Computed values

GFN1-xTB (tight binding) run on rock-salt InN (Fm-3m), -0.8% uniaxial strain along [001] finished: cell volume per atom = 14 Å^3/atom; vs measured: unstrained InN (P63mc): volume = 15.39 Å³/atom (diffraction)
PBEsol run on Al5PAs4 (Cm) finished: cell volume per atom = 22 Å^3/atom
PBEsol run on PtCoO2 delafossite, pressurized to 6 GPa finished: cell volume per atom = 10 Å^3/atom
PBEsol run on cubic Mg2Si finished: cell volume per atom = 21 Å^3/atom; vs measured: volume = 21.34 Å³/atom (diffraction)
LDA run on Ag3Pt3Si2 (Pmmm) finished: cell volume per atom = 15 Å^3/atom
PBEsol run on Mg2GaIn3O8 (R-3m) finished: cell volume per atom = 12 Å^3/atom
PBE run on scheelite-type NaO4I (I41/a), +1.5% biaxial strain in the (001) plane finished: cell volume per atom = 15 Å^3/atom; vs measured: unstrained NaO4I (I41/a): volume = 14.18 Å³/atom (diffraction)
RPBE run on potassium scandium tantalum oxide (KSc2TaO6) (P4mm, tetragonal) finished: cell volume per atom = 14 Å^3/atom
MACE-MPA-0 (machine-learned potential) run on intermetallic Na9Ga4 (Cmcm, orthorhombic), pressurized to 3 GPa finished: cell volume per atom = 23 Å^3/atom
GFN1-xTB (tight binding) run on ordered Ge0.25Si0.75 (P-4m2, tetragonal), (100) biaxial strain, ε = +2.4% finished: cell volume per atom = 23 Å^3/atom
PBE+D3(BJ) run on TaWS2Se2 (P3m1) finished: cell volume per atom = 19 Å^3/atom
PBE run on tantalum chromium nitride (TaCrN2) (P3m1, trigonal) finished: cell volume per atom = 12 Å^3/atom
PBE+U run on calcium silver nickel fluoride (CaAgNiF6) (P-31c, trigonal) finished: cell volume per atom = 14 Å^3/atom
PBE run on Nb7Ni6 (R-3m) finished: cell volume per atom = 15 Å^3/atom
PET-OMat-S (machine-learned potential) run on ordered In0.4Ga0.2Al0.4Sb (Imm2, orthorhombic) finished: cell volume per atom = 33 Å^3/atom
PBEsol run on beta-brass (CuZn) (Pm-3m, cubic) finished: cell volume per atom = 12 Å^3/atom; vs measured: volume = 12.77 Å³/atom (diffraction)